r2SCAN run on CaLaSn₆ (#123) finished: imaginary dielectric function ε2 (interband only) at 3 eV = 9.9, imaginary dielectric function ε2 (interband only) at 5 eV = 5.7
r2SCAN run on Na₃AgS₂ (#72) finished: hole effective mass along [010] = 1.4 m_0, hole effective mass along the a axis = 1.5 m_0, hole effective mass along c = 1.9 m_0
r2SCAN+rVV10 run on Au₂SbS₂ (#12) finished: 3p-projected electron count per S site in the occupied bands = 4.6, mean energy of the filled sulfur 3p states measured from the valence band edge = -3.44 eV
r2SCAN with spin–orbit coupling run on Mg3In2S6 (R3) finished: spin-orbit-induced spin splitting in the valence band = 0.00 meV, conduction-band spin splitting = 0.00 meV
r2SCAN run on Rh₅Be₆Zn (#71) finished: unscreened free-electron (Drude) plasma energy = 5.09 eV, minimum principal-axis bare plasma energy ħω_p,min = 4.58 eV, lowest plasmon energy ħω_pl = 22.56 eV, absorptance averaged over the solar spectrum in the opaque limit = 40 %, daylight transmittance of a 10 nm film = 25 %, bandwidth of hyperbolic dispersion = 0.00 eV
r2SCAN+U run on MnF₃ (#2) finished: volume per atom = 13.0 Å^3/atom; vs lab value: MnF3 (C2/c): volume = 12.55 Å³/atom (diffraction)
r2SCAN run on Pb₇V₄O₈F₁₈ (#14) finished: splitting of the top two valence bands = 0.00 eV
r2SCAN run on La₃Ag₂Zn₂Si₄ (#71) finished: perceptual lightness L* = 73, a* value = 1, CIE 1976 b* coordinate = -2, CIELAB chroma = 2
r2SCAN run on Ca₅PdIn₄ (#123) (remark: metallic, and in good metals electrons carry most of the heat) finished: K/G = 2.04, longitudinal acoustic velocity = 3.81 km s⁻¹, shear-wave speed cs = 2.07 km s⁻¹, mean sound velocity vm = 2.31 km s⁻¹, Debye temperature TD = 230 K, κph,min = 0.49 W m⁻¹ K⁻¹
HSE06 run on lithium niobate-type ZnGeO₃ finished: calculated electronic band gap = 3.68 eV
r2SCAN run on ordered Hf₀.₅Zr₀.₅Cu (#123) finished: modulus of the zirconium nuclear quadrupole coupling e²Qq/h = 9.09 MHz, highest ν_NQR(Zr) = 2.73 MHz, Vzz(Cu) = -0.78 ×10²¹ V/m², EFG asymmetry parameter η at the Cu site = 0.00, modulus of the copper nuclear quadrupole coupling e²Qq/h = 4.15 MHz, highest ν_NQR(Cu) = 2.07 MHz
r2SCAN run on La2Au4Ga3Sn (P-4m2) finished: real part of the dielectric constant at a wavelength of 633 nm = -6.5, imaginary part of the dielectric function at 633 nm = 19
r2SCAN run on Zr₇Ru₃ (#186), Mössbauer signal from 99Ru nuclei finished: Ru IS vs. Ru metal = 0.38 mm/s, nuclear quadrupole coupling constant of ruthenium = 1.03 mm/s, Vzz(Ru) = 13.2 ×10²¹ V/m², EFG asymmetry parameter η at the Ru site = 0.80
r2SCAN+rVV10 run on CaSbCl6 (C2/m) finished: electron effective mass m* (in-plane) = 6.0 m_0, DOS effective mass md* of the conduction band = 9.3 m_0, effective density of states for electrons at T = 300 K = 7.1e+20 cm^-3, energy of the next same-spin conduction band above the lowest conduction band = 3.45 eV, hole effective mass mp* = 6.3 m_0, in-plane mh* = 6.2 m_0
r2SCAN run on Ca₂YCu₉ (#194) finished: imaginary dielectric function ε2 (interband only) at 0.5 eV = 127, imaginary dielectric function ε2 (interband only) at 0.75 eV = 66, imaginary dielectric function ε2 (interband only) at 1 eV = 33, imaginary dielectric function ε2 (interband only) at 1.25 eV = 19, imaginary dielectric function ε2 (interband only) at 1.5 eV = 13, imaginary dielectric function ε2 (interband only) at 2 eV = 9.6
r2SCAN shifted to the HSE06 gap run on CsCa(N3)3·H2O (P-1) finished: direct optical absorption onset E_onset at 1 μm⁻¹ = 5.56 eV, calculated offset of the absorption onset above the band gap = 0.15 eV, direct optical absorption onset E_onset at 10 μm⁻¹ = 5.69 eV, optical absorption coefficient for vertical transitions at a wavelength of 589 nm = 0.00 per μm, ideal solar cell efficiency for a 0.5 μm thick absorber with direct absorption only = 0.0 %
r2SCAN run on TaNiB₂ (#62) finished: mean Bader effective charge QB of Ta = 1.65 e, mean Bader effective charge QB of Ni = -0.19 e, mean Bader effective charge QB of B = -0.73 e
r2SCAN run on La₃Pd₂Al₉ (#71) finished: mean La Bader volume = 22.5 Å³, mean Pd Bader volume = 26.7 Å³, mean Al Bader volume = 18.3 Å³
r2SCAN run on BaPd₃Si (#74) finished: mean Bader effective charge QB of Ba = 1.33 e, mean Bader effective charge QB of Pd = -0.60 e, mean Bader effective charge QB of Si = 0.48 e
r2SCAN run on BaGaTeO₆ (#163) (remark: metallic, and in good metals electrons carry most of the heat) finished: K/G = 2.88, longitudinal acoustic velocity = 4.99 km s⁻¹, shear-wave speed cs = 2.43 km s⁻¹, mean sound velocity vm = 2.73 km s⁻¹, Debye temperature TD = 329 K, κph,min = 0.90 W m⁻¹ K⁻¹
r2SCAN+rVV10 shifted to the HSE06 gap run on C4H7Al3FN2O12P3 (P-1) finished: static refractive index n(0) = 1.53, electronic contribution to the dielectric constant = 2.33, index of refraction at 589 nm = 1.54, long-wavelength refractive-index anisotropy = 0.091, Δn(589 nm) = 0.097, Abbe value = 61
r2SCAN run on Pd₂Pt₈In (#12) finished: mean Bader effective charge QB of Pd = 0.13 e, mean Bader effective charge QB of Pt = -0.18 e, mean Bader effective charge QB of In = 1.16 e
r2SCAN run on Ba(IO₃)₂ (#15) finished: energy above the convex hull = 0.0 meV atom⁻¹, E_coh per atom = 3.54 eV per atom, theoretical density = 4.81 g/cm3, formation energy with SOC = -1.126 eV per atom; vs lab value: density = 5.23 g/cm³ (293 K), formation enthalpy = -997.5 kJ/mol (298 K)
r2SCAN+rVV10 run on NpH₃CPO₅ (#2) finished: 45 component of the elastic stiffness tensor in Voigt notation = -2.7 GPa, 46 component of the elastic stiffness tensor in Voigt notation = 1.7 GPa, 56 component of the elastic stiffness tensor in Voigt notation = 0.2 GPa